BaBiTe2F (space group No. 12) by LAK (remark: doubtful: it includes the strain energy of another functional's geometry) -> heat of formation -1.7 eV/atom
LaNi3PtIn6 (space group No. 38) by SevenNet-0 (machine-learned potential) -> wavenumber of the lowest-lying optical phonon at the Brillouin zone centre (negative if imaginary) 43.26 cm-1
coesite (SiO2), -1% (100) biaxial strain by DFT (r2SCAN) -> mean atomic volume 11 Å^3/atom; vs lab value: unstrained SiO2 (C2/c): volume 11.39 Å³/atom (diffraction)
Ag3Cu3Sn2 (space group No. 160) by PET-OMat-S (machine-learned potential) -> heat of formation 0.1 eV/atom
Pd6HfGe4 (space group P-6m2) by DFT-PBEsol -> bulk modulus B_0 172 GPa
C8H9IN2O3 (space group No. 2) by r2SCAN+D4 -> average electron effective mass 3.30 m₀
Ti4FeCu3 (space group No. 123) by EAM (force field) -> bulk modulus B_0 121 GPa
Mo2TiSe3Te3 (space group No. 156) by r2SCAN+rVV10 -> 589 nm reflectivity 33.51 %, n at 589 nm 2.410, n at 193 nm 1.524, extinction coefficient at 193 nm 1.646
Hf2O3 (space group C2/m) by hybrid DFT (HSE06) -> electronic density of states near the Fermi level (within about 0.2 eV) 0.261 states/eV per atom
Fe3Pd3Mn2 (space group No. 47), -0.8% (001) biaxial strain by DFT (r2SCAN) (remark: not the ground state) -> unit-cell parameter a 3.480 Å, b-axis lattice constant 3.909 Å, cell length c 8.224 Å, density 8.856 g/cm³, ⟨d_NN⟩ 2.617 Å, shortest Fe–neighbor distance in the first coordination shell 2.617 Å
Ti4Pt2Si3Ge (space group Amm2) by LAK (remark: doubtful: it includes the strain energy of another functional's geometry) -> heat of formation -0.8 eV/atom
rutile NbO2 by DFT (r2SCAN) -> electronic density of states near the Fermi level (within about 0.2 eV) 0.468 states/eV per atom, relative energy E_rel (reference: I41/a structure) 51.14 meV per atom